DFT results

Within BEEF-vdW, PtTiS₂Se₂ (P3̄m1) (at 3 GPa) is found to have a calculated band gap of 0.00 eV.
Within DFT-r2SCAN, In3Ga2AlP6 (Pmm2) (remark: without LO-TO splitting) is found to have a top optical phonon of 436 cm-1.
InRbF₂Cl₂ (P4/mmm) was studied in TM, where its hole mass (harmonic mean over directions) equals 0.869 m_e and its median energy of the optical transitions equals 10.18 eV.
Within DFT-r2SCAN, ScGaAl2N4 (P4mm) (at 2 GPa) is found to have a volume of 9.4 Å³/atom.
CaSrI₄ (Cmmm) was studied in DFT-PBEsol, where its mean electronic relative permittivity equals 3.663 and its long-wavelength refractive index (mean over directions) equals 1.914.
K2AuCoO4 (Pm) was studied in SevenNet-0 (machine-learned potential), where its bulk modulus equals 37 GPa.
TeS₂ (C2) ((100)-plane biaxial strain: +3.6%) was studied in PET-OMAD-S+D3(BJ) (machine-learned potential) (remark: doubtful: it relaxed to a cell whose proportions differ from the given one's by over 8%), where its energy relative to the unstrained cell equals 11.10 meV/atom and its mean in-plane stress, positive in tension equals 1.704 GPa.
Sr2PtPd3 (R-3m) was studied in PET-MAD-S 1.6 (machine-learned potential) (remark: without LO-TO splitting), where its top optical phonon equals 209 cm-1.
Within DFT-HSE06, Al₃GaBAs₅ (R3m) ((0001)-plane biaxial strain: -1.5%) is found to have a lowest optical phonon at the zone centre (negative if imaginary) of 51.54 cm⁻¹.
IrMo (P4/mmm) was studied in DFT-HSE06, where its volume equals 14.5 Å³/atom. Experimentally, IrMo (Pmma) has a volume of 14.64 Å³/atom (diffraction).
Within SOGGA, InPt₂Ti (P4/mmm) (constrained to the ScPt₂In lattice) is found to have a lowest optical phonon at the zone centre (negative if imaginary) of 76.64 cm⁻¹.
Within DFT-PBEsol, Ti (P6/mmm) (+0.75% uniaxial strain along [0001]) (remark: without LO-TO splitting) is found to have a top optical phonon of 222 cm-1.